Crystal; Space group; lab value; Functional; Remark; Magnetic moment [μB/atom]
Cs3MnBr5; #193; -; r2SCAN+rVV10; -; 0.00
ThNi3Pd2; #65; -; r2SCAN; -; 0.17
wulfenite (lead molybdenum oxide); -; -; r2SCAN; -; 0.00
AlB2AsO6; #5; -; r2SCAN; -; 0.00
LiAgF4; #15; -; r2SCAN; -; 0.00
Ni3PtGa4; #146; -; r2SCAN; -; 0.00
ScRu2B2; #139; -; r2SCAN; -; 0.00
CaAl2Ge2; #164; -; PBE; -; 0.00
CaIr5B4; #42; -; PBE; -; 0.00
CsSr3GeCl3; #221; -; HSEsol; -; 0.00
YAuH2; #187; -; PBE; -; 0.00
K3Li3As2; R-3m; -; r2SCAN; -; 0.00
TaOs; #123; -; r2SCAN; the magnetic order is undecided; 0.10
Rb2NaAcCl6; Fm-3m; -; r2SCAN+rVV10; -; 0.00
ScV2B2C; Cmmm; -; r2SCAN; -; 0.00
Mg3PdP2; #122; -; r2SCAN; -; 0.00
CeNiIrH2; #194; -; r2SCAN; the magnetic order is undecided; 0.19
BiAsO4; C2/c; -; r2SCAN; -; 0.00
KAlTe2; C2/c; -; HSEsol; -; 0.00
SrCa3Cu; Cmcm; -; PBE; -; 0.00
La2O(CN2)2; Pm; -; r2SCAN; -; 0.00
NaFeCrO4; #7; -; r2SCAN+U; -; 0.00
Lu11Ag9F42; #174; -; HSE06; -; 0.00
URh2Si2; I4/mmm; -; PBE; -; 0.00
Na4Mn4P3N; P4mm; -; r2SCAN; -; 0.00
CuFeGaO4; #15; -; r2SCAN; -; 0.00
potassium vanadium trioxide; #57; -; r2SCAN; -; 0.00
Cs2MnCl6; #225; -; r2SCAN+U; -; 0.00
PaSi3; #221; -; r2SCAN; -; 0.00
lanthanum cobalt manganese oxide; #14; saturation moment per atom = 0.568 μB (powder, 5 K, vibrating-sample magnetometry at 5 T); r2SCAN+U; -; 0.60
KYGeS4; P21; -; r2SCAN; -; 0.00
Cu4NbS4Cl; #46; -; r2SCAN+rVV10; -; 0.00